DFT results

[r2SCAN meta-GGA] orthorhombic Ag5Al in Cmmm: volume = 16.9 Å³/atom
[r2SCAN meta-GGA] orthorhombic Ta2O5 (tantalum pentoxide) in Pbam, +2% uniaxial strain along [100]: volume = 17.5 Å³/atom; vs lab value: unstrained Ta2O5 (Pmmm): volume = 12.73 Å³/atom (diffraction)
[PET-OMat-S (machine-learned potential)] cubic TaRhNi4 in F-43m, +2% biaxial strain in the (111) plane: volume = 12.5 Å³/atom
[r2SCAN meta-GGA] tetragonal TiNb5Al2 in P-4m2: volume = 17.3 Å³/atom
[PET-OMat-S (machine-learned potential)] trigonal Co3Pt4Cu5 in P3m1, +0.75% uniaxial strain along [11-20]: volume = 13.2 Å³/atom
[PET-OMat-S (machine-learned potential)] orthorhombic CoGe2 (cobalt digermanide) in Cmce: volume = 14.7 Å³/atom
[GGA-PBEsol] Re2GaC in P63/mmc, at 10 GPa: volume = 11.9 Å³/atom
[GGA-PBEsol] orthorhombic IrB2 (iridium diboride) in Pmmn, at 15 GPa: volume = 9.0 Å³/atom
[rev-vdW-DF2] orthorhombic N (nitrogen) in Immm, at 6 GPa: volume = 13.4 Å³/atom
[r2SCAN meta-GGA] GePbC in Ima2, at 9 GPa: volume = 17.8 Å³/atom
[AM05] hcp Sn in P63/mmc: volume = 26.2 Å³/atom; vs lab value: Sn (I41/amd): volume = 27.06 Å³/atom (298 K, diffraction)
[r2SCAN meta-GGA] trigonal RuCo2NiAl2 in P3m1, at 5 GPa: volume = 11.6 Å³/atom
[HSE06 hybrid DFT] monoclinic Nb10Mo in C2/m: volume = 17.6 Å³/atom
[PET-OMat-S (machine-learned potential)] tetragonal BaCoS2: volume = 21.8 Å³/atom; vs lab value: volume = 23.32 Å³/atom (diffraction)
[r2SCAN meta-GGA] rhombohedral In4Al3As4Bi3 in R3m: volume = 29.9 Å³/atom
[HSE06 hybrid DFT] rhombohedral ZnAl2SnO6 in R3, R3 order with 100% unlike pairs: volume = 9.7 Å³/atom